{"compound": "PH₃S", "space_group": "P2₁/c", "method": "r2SCAN+D4", "net magnetic moment [μB/atom]": 0.0}
{"compound": "Rb₃CuAg₂Sb₂", "space_group": "C2/m", "method": "r2SCAN meta-GGA", "formation energy [eV/atom]": -0.4}
{"compound": "Sr₂Be₂SbAs₃", "space_group": "Cm", "method": "r2SCAN meta-GGA", "formation energy [eV/atom]": -0.7}
{"compound": "Cs2MoSe4", "space_group": "I41/a", "method": "r2SCAN meta-GGA", "volume [Å³/atom]": 57}
{"compound": "Ra₂AgSb", "space_group": "Fm-3m", "method": "HSE06 hybrid DFT", "computed band gap [eV]": 0.6}
{"compound": "VS₄", "space_group": "Cccm", "method": "r2SCAN meta-GGA", "formation energy [eV/atom]": -0.6}
{"compound": "alpha-CsCl", "space_group": "Pm-3m", "method": "r2SCAN0", "net magnetic moment [μB/atom]": 0.0}
{"compound": "BPS₄", "space_group": "P-4n2", "method": "r2SCANh", "volume [Å³/atom]": 20, "experimental value": "BPS4 (I222): volume = 22.15 Å³/atom (diffraction)"}
{"compound": "NiSi₃P₄", "space_group": "I-42m", "method": "DFT (PBE)", "shear modulus [GPa]": 61, "Young's modulus [GPa]": 154}
{"compound": "RuO₄", "space_group": "C2/c", "method": "HSE06 hybrid DFT", "computed band gap [eV]": 3.7}
{"compound": "NiMn₄F₁₀", "space_group": "P4₂/mnm", "method": "r2SCAN+U", "computed band gap [eV]": 3.7}
{"compound": "Mo₇O(P₂O₇)₆", "space_group": "P1", "method": "r2SCAN+U", "volume [Å³/atom]": 14}